Within DFT-PBEsol, ErZnPb in #216 (remark: not the ground state) is found to have a magnetic moment of 0.77 μ_B/atom. BaSnS2 in #14 (+1% strain applied along the [010] axis) was studied in DFT (r2SCAN), where its hole effective mass m_h* harmonically averaged over directions equals 0.501 m₀, its strain energy equals 0.374 meV atom⁻¹ and its axial stress under uniaxial loading (tensile positive) equals 0.398 GPa. Within DFT-PBE, ordered ZnS0.25Se0.5Te0.25 in #25 (-1% strain applied along the [100] axis) is found to have a hole effective mass m_h* harmonically averaged over directions of 0.256 m₀. Li2TlBiCl6 in #225 was studied in DFT-PBEsol (remark: without LO-TO splitting), where its highest-frequency Γ mode without LO–TO splitting equals 273 cm⁻¹. Within DFT-PBEsol, ordered Hg0.5Mg0.5S in #156 (remark: doubtful) is found to have a static dielectric constant κ of 11.9. Within DFT-PBE, smithsonite (ZnCO3) in #167 (ε_biax = -3% in the (10-10) plane) is found to have an electron effective mass of 0.69 m₀. Within LAK, TaSnS4 in #187 is found to have a density of electronic states g(E) within roughly 0.2 eV on either side of the Fermi level of 0.404 states/eV per atom. ordered In0.5GaAl0.5O3 in #8 was studied in DFT-PBEsol, where its smallest first-neighbour distance of oxygen equals 1.827 angstrom and its longest O–neighbour distance in the first coordination sphere equals 2.149 angstrom. Within DFT-PBE, wurtzite SiGe in P63mc (-1.5% uniaxial strain along [11-20]) is found to have a strain energy of 2.377 meV atom⁻¹ and an axial stress under uniaxial loading (tensile positive) of -2.276 GPa. Within PET-MAD-S 1.6 (machine-learned potential), InBP2 in #156 (remark: without LO-TO splitting) is found to have a highest-frequency Γ mode without LO–TO splitting of 708 cm⁻¹. α-Ga2O3 in #167 (under +3% shear between [0001] and [1-100]) was studied in DFT-PBEsol, where its mean nearest-neighbour distance equals 1.925 angstrom, its smallest first-neighbour distance of gallium equals 1.921 angstrom and its longest Ga–neighbour distance in the first coordination sphere equals 2.115 angstrom. PbCaW2S6 in P4/mmm was studied in SevenNet-l3i5 (machine-learned potential), where its enthalpy of formation equals -0.42 eV per atom. SnSSe in #156 (P3m1 configuration, 20% heteroatomic pairs) was studied in DFT (LDA) (remark: doubtful: it includes the strain energy of another functional's geometry), where its enthalpy of formation equals -0.40 eV per atom. Sc3SnN in #221 was studied in DFT-PBEsol, where its enthalpy of formation equals -1.31 eV per atom. La3Ni4Si4 in #71 (ε_biax = -1% in the (001) plane) was studied in DFT-PBEsol, where its density of electronic states g(E) within roughly 0.4 eV on either side of the Fermi level equals 0.794 states/eV per atom, its strain energy equals 1.791 meV atom⁻¹ and its mean biaxial stress (tension positive) equals -1.480 GPa. ordered Ge0.5Si0.5O2 in #20 was studied in DFT (r2SCAN), where its enthalpy of formation equals -2.37 eV per atom. 4H-Ge in #194 was studied in DFT (LDA), where its average volume per atom equals 21.8 Å3/atom. In the lab, Ge (Fd-3m) shows a volume of 22.64 Å³/atom (298 K, diffraction). Within DFT (r2SCAN), AuMnSi in #216 (remark: without LO-TO splitting) is found to have a highest-frequency Γ mode without LO–TO splitting of 224 cm⁻¹. pyrophanite (MnTiO3) (under +3.38% shear between [1-100] and [11-20]) was studied in DFT (LDA) (remark: doubtful), where its electron effective mass equals 2.35 m₀. CsLiSO in P3m1 was studied in DFT (r2SCAN) (remark: doubtful), where its hole effective mass m_h* harmonically averaged over directions equals 5.530 m₀. NbW in Pm-3m was studied in DFT (LDA), where its enthalpy of formation equals -0.06 eV per atom. Ni3Au4 in #8 (spin-unpolarized) was studied in DFT-PBEsol, where its calculated energy gap equals 0.00 eV. Ti2V3MoN6 in #156 (at p = 5 GPa) was studied in DFT (r2SCAN), where its density of electronic states g(E) within roughly 0.4 eV on either side of the Fermi level equals 0.660 states/eV per atom. A sheet of SnGeS2 was studied in DFT (LDA), where its ionisation energy equals 5.10 eV.